Simulation summary

[MACE-MPA-0 (machine-learned potential)] Ru5Ga in Cmmm, on the lattice of Fe5Ga (remark: without LO-TO splitting): top optical phonon = 367 cm⁻¹
[PET-OMat-S (machine-learned potential)] Ni3Sn4 in C2/m, no. 12, P = 10 GPa: lowest optical phonon at the zone centre (negative if imaginary) = 101.9 cm⁻¹
[LDA] IrPd in P4/mmm, no. 123: density of states within about 0.2 eV of the Fermi level = 1.250 states/eV per atom, mean Fermi velocity = 4.018 10⁵ m/s
[PET-OMat-S (machine-learned potential)] KLiMg2Bi2 in P4mm, no. 99: shear modulus (Hill average) = 6.89 GPa, Young's modulus (Hill average) = 18.00 GPa, elastic constant C11 = 42.57 GPa, elastic constant C12 = -0.07 GPa, elastic constant C13 = 5.55 GPa, elastic constant C33 = 32.07 GPa
[r2SCAN] hexagonal Mn3Ge in P63/mmc: density of states within about 0.2 eV of the Fermi level = 0.725 states/eV per atom, spin polarisation near the Fermi level = -26.16 %, largest spin moment on one atom = 3.565 μB [expt.: ordered moment = 2.4 μB (D0_19, for Mn, 77 K, composition Mn3.4Ge)]
[PBEsol] Mg2Cd4SeS3Te2 in P1 (remark: doubtful): mean electronic relative permittivity = 6.411, long-wavelength refractive index (mean over directions) = 2.532
[mTASK] NaBaAgSnS4 in I-4, at 3 GPa: theoretical band gap = 2.6 eV
[PBEsol] In5P2AsN2 in R3m, no. 160 (remark: without LO-TO splitting): top optical phonon = 522 cm⁻¹
[PET-MAD-S 1.6 (machine-learned potential)] SrCdSi in I-4m2, no. 119: lowest optical phonon at the zone centre (negative if imaginary) = 78.81 cm⁻¹
[SevenNet-l3i5 (machine-learned potential)] CaRhSi5 in P4/mmm, no. 123: energy of formation = -0.2 eV per atom
[TM] HfTi2InB in P4/mmm, no. 123: volume = 17 Å³ per atom
[vdW-DF2] GaAlSb2 in Pmm2, no. 25 (remark: doubtful: it includes the strain energy of another functional's geometry): energy of formation = -0.2 eV per atom
[r²SCAN+SOC] A15 Ti3Pt, P = 1.5 GPa: volume = 16 Å³ per atom [expt.: Ti3Pt (Pm-3n) at ambient pressure: volume = 15.91 Å³/atom (diffraction)]
[HISS] Cd2SiO4 in I4/mmm, no. 139, cell parameters taken from Sr2SiO4: lowest optical phonon at the zone centre (negative if imaginary) = -61.82 cm⁻¹
[MS2] Sc3Ir2Sn3 in P-62m, no. 189: theoretical band gap = 0.0 eV
[r²SCAN+D3(BJ)] BiIn3S2Te4 in R3m, no. 160, cell parameters taken from BiSc3S2Te4: theoretical band gap = 0.0 eV
[r2SCAN] full-Heusler MnCo2Al, ε_biax = -0.8% in the (001) plane: volume = 11 Å³ per atom
[rev-vdW-DF2] Nb2S in P4/nmm, no. 129, uniaxial ε_[110] = +3%, ε⊥ = 0: theoretical band gap = 0.0 eV
[r²SCAN+D3(BJ)-ATM] orthorhombic LaScO3 in Pnma, no. 62, -1.2% strain applied along the [010] axis: volume = 13 Å³ per atom [expt.: unstrained LaScO3 (Pnma): volume = 13.31 Å³/atom (diffraction)]
[r²SCAN+rVV10] TaTiSi in Cmcm: energy of formation = -0.5 eV per atom
[r2SCAN] FeSi in Pm-3m, no. 221, ε_biax = +2% in the (110) plane: density = 6.715 g/cm³, mean distance to the nearest neighbour = 2.353 Å, shortest distance from Fe to its first shell of neighbours = 2.353 Å, longest distance from Fe to its first shell of neighbours = 2.408 Å, strain normal to the (110) plane = -1.571 % [expt.: unstrained FeSi (P213): density = 6.1 g/cm³]
[SevenNet-l3i5 (machine-learned potential)] La2Ni3Si in P-6m2, no. 187: shear modulus (Hill average) = 18.12 GPa, Young's modulus (Hill average) = 50.95 GPa, elastic constant C11 = 136.3 GPa, elastic constant C12 = 97.45 GPa, elastic constant C13 = 74.70 GPa, elastic constant C33 = 90.14 GPa
[r²SCAN+SOC] HfTiSi in Fmmm, no. 69: density of states within about 0.2 eV of the Fermi level = 0.418 states/eV per atom
[r²SCAN-L] TiMnCoSn in F-43m, no. 216, ε_biax = +1.5% in the (001) plane: volume = 14 Å³ per atom